Computed values

Formula  Symmetry  Case  Theory  Remark  Result  experimental value
ThSe  Pm-3m  (110) surface, 20.4 Å film  PBEsol  -  γ<sub>surf</sub> 1.18 J/m²  -
AlB<sub>4</sub>Cr<sub>2</sub>V  No. 47  zirconium substitutional on vanadium (Zr<sub>V</sub>), sublattice concentration 1/4  HSE06  -  average DOS within approximately ±0.4 eV of the Fermi level 0.219 states/eV per atom  -
Mg3Y4Ga  P4/mmm  In substituting for Mg (next to 6 Mg and 8 Y), 1 in 12  optB88-vdW  doubtful: it includes the strain energy of another functional's geometry  ΔE<sub>sub</sub> -1.10 eV  -
Au<sub>3</sub>Yb<sub>7</sub>  No. 186  lanthanum substitutional on ytterbium (La<sub>Yb</sub>) (site 1 of 3), sublattice concentration 1/28  r2SCAN  doubtful: two programs disagree under PBEsol  ΔE<sub>sub</sub> 0.40 eV  -
FeZn<sub>4</sub>Zr  No. 216  ruthenium substitutional on iron (Ru<sub>Fe</sub>), sublattice concentration 1/4  PET-OMat-S (machine-learned potential)  -  ΔE<sub>sub</sub> -1.16 eV  -
N<sub>6</sub>ScZr<sub>5</sub>  No. 12  tin substitutional on zirconium (Sn<sub>Zr</sub>) (site 3 of 3), sublattice concentration 1/15  r2SCAN  -  a-axis lattice constant 5.611 Å; lattice constant b 9.715 Å; lattice constant c 5.598 Å; average of the 6 shortest interatomic distances from the doping site 2.250 Å; relative change in mean atomic volume 0.433 %  -
C<sub>2</sub>Ga<sub>2</sub>MoTa<sub>3</sub>  No. 156  -  PBEsol  -  softest optical mode frequency at q = 0 (negative if unstable) 67.66 cm⁻¹  -
V₃GaC  Cmcm, No. 63  (110) slab, 8.5 Å slab  HSE12  -  work function Φ 3.53 eV  -
Ge<sub>5</sub>Si<sub>8</sub>Sn  No. 8  neutral missing germanium atom (v<sub>Ge</sub>) (next to 3 Si and 1 Sn), 42-atom supercell, elemental reference states  r2SCAN  -  ΔE<sub>f</sub> 2.17 eV  -
TiNb2Mo4Ag  C2/m  -  HSE06  -  calculated E<sub>g</sub> 0.00 eV  -
Mn<sub>3</sub>Nb<sub>2</sub>Ta  No. 123  neutral niobium-on-tantalum antisite defect (Nb<sub>Ta</sub>), 24-atom supercell, elemental reference states  HSE06  doubtful: it includes the strain energy of another functional's geometry  ΔE<sub>f</sub> 0.34 eV  -
cubic antiperovskite Ca<sub>3</sub>GeO  No. 221  copper substitutional on calcium (Cu<sub>Ca</sub>), sublattice concentration 1/21  HSE06  -  calculated max. energy gap near E<sub>F</sub> 0.434 eV; calculated HOMO-LUMO gap 0.000 eV  undoped Ca3GeO (Imma): band gap 0.8 eV (powder, diffuse reflectance)